LaRhZnGe2 (lanthanum rhodium zinc germanide) [No. 119] by r²SCAN -> energy of formation -0.7 eV/atom
Ni-Cu-Al compound Ni2Cu2Al [No. 139] by LDA (remark: doubtful: it includes the strain energy of another functional's geometry) -> energy of formation -0.3 eV/atom
dimanganese nitride [No. 58] by PBEsol -> energy of formation -0.4 eV/atom
BaPb3F8 [Pm-3m] by r²SCAN -> energy of formation -3.0 eV/atom
HfS3Se3Zr2 [No. 156] by rVV10 -> energy of formation -1.5 eV/atom
ordered In0.125Ga0.625Al0.25As [No. 160] by PET-OMAD-S (machine-learned potential) -> energy of formation -0.3 eV/atom
Ag3AlIn2Te6 (silver aluminum indium telluride) [No. 5] by HSE06 -> energy of formation -0.4 eV/atom
Ta2MoSi6 (tantalum molybdenum silicide) [No. 21] by LDA -> energy of formation -0.5 eV/atom
PbPtO4 (lead platinum oxide) [No. 109] by LDA -> energy of formation -1.0 eV/atom
TiGa [Cmcm] by r²SCAN -> energy of formation -0.5 eV/atom
Nb-Ni-Al compound Nb2NiAl3 [No. 166] by PBEsol -> energy of formation -0.5 eV/atom
BeNa2SnS4 [I-4] by r²SCAN -> energy of formation -1.1 eV/atom
hexagonal tungstic oxide [No. 191] by PBEsol -> energy of formation -2.2 eV/atom; vs measured: WO3 (P21/c): formation enthalpy -842.9 kJ/mol
Nb-V compound NbV2 [No. 227] by SevenNet-l3i5 (machine-learned potential) -> energy of formation 0.0 eV/atom
KCO2H [No. 63] by r²SCAN -> energy of formation -1.4 eV/atom; vs measured: formation enthalpy -679.7 kJ/mol (298.15 K, critically evaluated thermochemical data)
ordered Sn0.5Si0.5O2 [No. 17] by r²SCAN -> energy of formation -2.2 eV/atom
Mg-Sc-Ir-Sn compound MgScIrSn [No. 216] by PET-OMat-S (machine-learned potential) -> energy of formation -0.5 eV/atom
Mo2InC [R3m] by PBEsol -> energy of formation -0.1 eV/atom
Na2TiCrS4 [P2/m] by PBEsol (remark: doubtful) -> energy of formation -1.2 eV/atom
CsTlSe (cesium thallium selenide) [No. 129] by PBEsol -> energy of formation -0.7 eV/atom
AlAs2In4NSb2 [No. 8] by PET-OMat-S (machine-learned potential) -> energy of formation -0.1 eV/atom
CHf2N3Zr2 [No. 156] by optB88-vdW -> energy of formation -1.7 eV/atom
ZnBiAsSe [R3m] by r²SCAN -> energy of formation -0.3 eV/atom
ScTaO4 [Cmmm] by MACE-MPA-0 (machine-learned potential) -> energy of formation -3.3 eV/atom